First-principles data

SevenNet-0 (machine-learned potential) gives Ge2SiN4 (Cc) (-1.5% biaxial strain in the (010) plane) a volume of 10.7 Å³/atom.
DFT (PBE) gives R-phase BiFeO3 (-1% uniaxial strain along [11-20]) (remark: not the ground state) a volume of 12.4 Å³/atom. Measurements on unstrained BiFeO3 (R3c) find a volume of 12.48 Å³/atom (diffraction).
DFT (PBEsol) predicts that Pb3ZrTi2O9 (Pm) has a volume of 13.2 Å³/atom.
AM05 predicts that MgLa2O4 (I4/mmm) has a volume of 13.4 Å³/atom.
MACE-MPA-0 (machine-learned potential) gives PtNiSi2 (Pmn2_1) a volume of 13.8 Å³/atom.
DFT (PBEsol) predicts that rock-salt LaTe has a volume of 33.3 Å³/atom. Experimentally, it has a volume of 33.32 Å³/atom (diffraction).
PET-OMat-S (machine-learned potential) predicts that Au4AgIn2Sn (Pmm2) has a volume of 21.4 Å³/atom.
DFT (PBEsol) predicts that Sr2AlTaO6 (P4/mmm) (+0.5% uniaxial strain along [100]) has a volume of 12.0 Å³/atom.